| formula | symmetry | system | measured | method | remark | total magnetic moment per atom [μB/atom] |
|---|---|---|---|---|---|---|
| alpha-manganese monotelluride | - | +2.4% (0001) biaxial strain | - | LDA | - | 0.00 |
| TiHf2NbO8 | C2/m, No. 12 | - | - | PBEsol | - | 0.08 |
| CrNbN2 | P4/mmm, No. 123 | - | - | HSE06 | - | 0.65 |
| triphylite (lithium iron(II) phosphate) | - | +1.6% (100) biaxial strain | unstrained LiFePO4 (orthorhombic olivine, Pnma): saturation moment per atom 0.6286 μB (single crystal, in a saturating field, 5 K, pulsed-field magnetization) | PBE | not the ground state | 0.57 |
| Hf2Ru3N5 | I4/mmm, No. 139 | - | - | PBE | - | 0.18 |
| B20 manganese silicide | P213, No. 198 | - | saturation moment per atom 0.2 μB (below Curie temperature) | LDA | - | 0.48 |
| CoCu2Al3 | P4/mmm | - | - | PBEsol | - | 0.07 |
| Sr3BVO7 | P63mc | - | - | r²SCAN | - | 0.00 |
| NbV3O8 | Cmmm, No. 65 | sheared by +3.38% between the [001] and [010] axes | - | WC | - | 0.33 |
| MgMnC2O6 | R-3, No. 148 | - | - | PBEsol | - | 0.50 |
| L11 PtCo | R-3m | - | PtCo (CuAu type, P4/mmm): saturation moment per atom 1 μB (0 K, ordered state) | PBEsol | - | 1.05 |
| Ta3CrSe8 | - | free-standing 2D crystal | - | PBE | doubtful | 0.12 |